Simulation summary

CdSiP2 [I-42d], Ge substituting for Si, 1 in 8; DD-r2SCANH; calculated largest energy gap near the Fermi level 2.090 eV; calculated HOMO-LUMO energy gap ΔE_HL 2.090 eV; vs measured: undoped CdSiP2 (I-42d): band gap = 2.2 eV
Sr3ScCrO6 [R-3c], Ba substituting for Sr, 16.7% Ba; HISS (remark: not the ground state); calculated largest energy gap near the Fermi level 5.171 eV; calculated HOMO-LUMO energy gap ΔE_HL 5.171 eV; total spin moment m_s of the cell 6 μB; highest spin magnetic moment among all atomic sites 2.577 μB
LN-type ZnTiO3, chromium dopant on a titanium site, 1 in 8; HSE06; calculated largest energy gap near the Fermi level 2.421 eV; calculated HOMO-LUMO energy gap ΔE_HL 2.421 eV; total spin moment m_s of the cell 2 μB; highest spin magnetic moment among all atomic sites 1.756 μB; vs measured: undoped ZnTiO3 (R-3): band gap = 3.1 eV
HfGe3Si2N8 [C2/m], phosphorus dopant on a nitrogen site (next to 1 Ge, 1 Hf and 2 Si), 1 in 16; HSE06; calculated largest energy gap near the Fermi level 1.296 eV; calculated HOMO-LUMO energy gap ΔE_HL 1.296 eV
KTlCl2 [R3m], rubidium dopant on a potassium site, 1 in 7; HSE06; calculated largest energy gap near the Fermi level 4.826 eV; calculated HOMO-LUMO energy gap ΔE_HL 4.826 eV
B-Nb2O5, rhodium dopant on a niobium site, 1 in 8; r2SCANh; calculated largest energy gap near the Fermi level 1.581 eV; calculated HOMO-LUMO energy gap ΔE_HL 1.581 eV; total spin moment m_s of the cell 2 μB; highest spin magnetic moment among all atomic sites 0.783 μB; vs measured: undoped Nb2O5 (amorphous): band gap = 3.4 eV
SrSc2Te4 [P21/m], sulfur dopant on a tellurium site (next to 3 Sc), 1 in 16; HSE06; calculated largest energy gap near the Fermi level 0.830 eV; calculated HOMO-LUMO energy gap ΔE_HL 0.830 eV
NaCdVO4 [Cmcm], S substituting for O (2-fold site), 1 in 16; r2SCAN+rVV10; calculated largest energy gap near the Fermi level 3.186 eV; calculated HOMO-LUMO energy gap ΔE_HL 3.186 eV
CdTiO3 [Pmc21]; mBEEF; calculated largest energy gap near the Fermi level 2.887 eV; calculated HOMO-LUMO energy gap ΔE_HL 2.887 eV; vs measured: CdTiO3 (phase not stated): band gap = 2.8 eV
Cd2OS [Cm], selenium dopant on a sulfur site (site 1 of 2), 12.5% Se; HSE06; calculated largest energy gap near the Fermi level 1.036 eV; calculated HOMO-LUMO energy gap ΔE_HL 1.036 eV
InS [Pnnm]; DD-r2SCANH; calculated largest energy gap near the Fermi level 2.391 eV; calculated HOMO-LUMO energy gap ΔE_HL 2.391 eV; vs measured: band gap = 1.9 eV (orthorhombic)
NaAgF4 [Fmmm], potassium dopant on a sodium site, 1 in 4; HSE06; calculated largest energy gap near the Fermi level 4.315 eV; calculated HOMO-LUMO energy gap ΔE_HL 3.308 eV
Hf2Ni2AlSb [Fdd2], scandium dopant on a hafnium site, 1 in 8; HSE06 (remark: doubtful: the k-mesh, or the interpolation on it, may be too coarse); calculated largest energy gap near the Fermi level 0.521 eV
Lu2ZnO4 [C2/m]; HSE06; calculated largest energy gap near the Fermi level 4.423 eV; calculated HOMO-LUMO energy gap ΔE_HL 4.423 eV
Cs2InCl5 [I4mm], neutral Cl vacancy (5-fold site), 32-atom cell; r²SCAN; calculated largest energy gap near the Fermi level 2.170 eV; calculated HOMO-LUMO energy gap ΔE_HL 1.118 eV
MnRh2S4 [I41/amd], Cu substituting for Mn, 1 in 4; SOGGA11; calculated largest energy gap near the Fermi level 0.229 eV; calculated HOMO-LUMO energy gap ΔE_HL 0.000 eV
SrCuSF [P4/nmm], Bi substituting for S, 1 in 8; HSE06; calculated largest energy gap near the Fermi level 1.602 eV; calculated HOMO-LUMO energy gap ΔE_HL 0.000 eV; highest spin magnetic moment among all atomic sites 0.249 μB; vs measured: undoped SrCuSF (P4/nmm): band gap = 3.1 eV
Hf4ZrS10 [C2/m], arsenic dopant on a sulfur site (site 1 of 5), 5% As; ωB97X (remark: doubtful: the moment doesn't fit the electron count, so bands are partly filled on this k-mesh); calculated largest energy gap near the Fermi level 1.517 eV; calculated HOMO-LUMO energy gap ΔE_HL 0.000 eV; total spin moment m_s of the cell 0.500 μB; highest spin magnetic moment among all atomic sites 0.179 μB
CuGa5Te8 [C2], selenium dopant on a tellurium site (site 1 of 4), 1 in 24; HSE06; calculated largest energy gap near the Fermi level 0.765 eV; calculated HOMO-LUMO energy gap ΔE_HL 0.765 eV
PbTi2SnO6 [Amm2]; HSE06; calculated largest energy gap near the Fermi level 2.664 eV; calculated HOMO-LUMO energy gap ΔE_HL 2.664 eV
MnAs2F12, neutral fluorine vacancy (site 5 of 6) in a sheet, 45-atom cell; HSE06; calculated largest energy gap near the Fermi level 2.917 eV; calculated HOMO-LUMO energy gap ΔE_HL 0.274 eV; total spin moment m_s of the cell 14 μB; highest spin magnetic moment among all atomic sites 4.425 μB
Zn8SSe7 [P3m1], neutral Zn vacancy (site 1 of 8), 48-atom cell; DD-RSH-CAM (remark: doubtful: the moment doesn't fit the electron count, so bands are partly filled on this k-mesh); calculated largest energy gap near the Fermi level 2.220 eV; calculated HOMO-LUMO energy gap ΔE_HL 0.000 eV; total spin moment m_s of the cell 1 μB; highest spin magnetic moment among all atomic sites 0.317 μB
AlCl3 [R-3], neutral Li interstitial, 32-atom cell; HSE06+D3(BJ); calculated largest energy gap near the Fermi level 6.679 eV; calculated HOMO-LUMO energy gap ΔE_HL 0.000 eV
MgZnGa2Al2O8 [Imm2], neutral gallium antisite on the aluminum site, 28-atom cell; GW (G0W0@r2SCAN); calculated largest energy gap near the Fermi level 5.908 eV; calculated HOMO-LUMO energy gap ΔE_HL 5.908 eV